Computed values

[SevenNet-0 (machine-learned potential)] AuNi2Sn4 in R-3m: ΔEf = -0.24 eV atom⁻¹
[HSE06] Ba2CuN2 in I4/mmm (remark: doubtful: it includes the strain energy of another functional's geometry): ΔEf = -0.20 eV atom⁻¹
[LDA] CrS6V2 in C2/m, nanosheet, 1L (remark: doubtful: it includes the strain energy of another functional's geometry): ΔEf = -0.86 eV atom⁻¹
[MACE-MPA-0 (machine-learned potential)] Ge2Pd2Y in I4/mmm: ΔEf = -0.81 eV atom⁻¹
[r2SCAN] BaSrMgHgN in Pmmm: ΔEf = -0.52 eV atom⁻¹
[r2SCAN] NbMo3Co4Si4 in Pm: ΔEf = -0.49 eV atom⁻¹
[r2SCAN] Mo6Nb5Ti in Immm: ΔEf = -0.12 eV atom⁻¹
[SG4] AgIrScZr in F-43m (remark: doubtful: it includes the strain energy of another functional's geometry): ΔEf = -0.52 eV atom⁻¹
[LDA] Ag2CdGeSe3Te in Cm (remark: doubtful: it includes the strain energy of another functional's geometry): ΔEf = -0.17 eV atom⁻¹
[rSCAN] Cs2F6MgMn in P4/mmm (remark: doubtful: it includes the strain energy of another functional's geometry): ΔEf = -3.24 eV atom⁻¹
[SevenNet-l3i5 (machine-learned potential)] OPdSc3 in I4/mcm: ΔEf = -1.64 eV atom⁻¹
[PBEsol] BiInSe3 in Pnma: ΔEf = -0.43 eV atom⁻¹
[r2SCAN] AlB4InN6 in P3m1: ΔEf = -0.59 eV atom⁻¹
[r2SCAN+rVV10] Cr3N in P6322: ΔEf = -0.13 eV atom⁻¹
[PBEsol] LaRhScSi2 in I-4m2: ΔEf = -0.94 eV atom⁻¹
[r2SCAN] Ag4CuIn in P3m1: ΔEf = 0.08 eV atom⁻¹
[r2SCAN] N2Nb2TaVZr2 in I4mm: ΔEf = -0.95 eV atom⁻¹
[WC] Cd3Se4TeZn2 in Cm: ΔEf = -0.50 eV atom⁻¹
[TM] CsLi3S12Ta4 in Im-3 (remark: doubtful: it includes the strain energy of another functional's geometry): ΔEf = -1.04 eV atom⁻¹
[HSE06] ordered Sn0.5Ge0.5O2 in I41md: ΔEf = -1.64 eV atom⁻¹
[BEEF-vdW] PS2Y3 in P-3m1 (remark: doubtful: it includes the strain energy of another functional's geometry): ΔEf = -1.97 eV atom⁻¹
[r2SCAN+rVV10] BCo6Sn2 in Fm-3m (remark: doubtful: it includes the strain energy of another functional's geometry): ΔEf = 0.05 eV atom⁻¹
[PET-MAD-S 1.6 (machine-learned potential)] BaCdAsF in P4/nmm: ΔEf = -2.11 eV atom⁻¹
[HSE06] AgCuS in Pnma (remark: doubtful): ΔEf = -0.24 eV atom⁻¹
[rSCAN] ordered Nb3Al0.5Ga0.5 in Pm-3: ΔEf = -0.24 eV atom⁻¹
[PBEsol] Sc3MnAl3Si2 in P-62m (remark: not the ground state): ΔEf = -0.63 eV atom⁻¹
[optB88-vdW] Sc2SnN in R-3m (remark: doubtful: it includes the strain energy of another functional's geometry): ΔEf = -1.40 eV atom⁻¹
[PBEsol] Ba2Si in Pnma: ΔEf = -0.37 eV atom⁻¹ [measured: formation enthalpy -107 kJ/mol (powder, Knudsen effusion vapour pressures)]
[TM] B4Fe2Mn3W in Amm2 (remark: doubtful: it includes the strain energy of another functional's geometry): ΔEf = -0.46 eV atom⁻¹
[LDA+SOC] CaAg2S2 in P-3m1: ΔEf = -0.98 eV atom⁻¹
[SevenNet-0+D3(BJ) (machine-learned potential)] BrClO2Sc2 in Pmm2: ΔEf = -3.04 eV atom⁻¹
[PBEsol] HgO3Zn2 in Fdd2: ΔEf = -1.03 eV atom⁻¹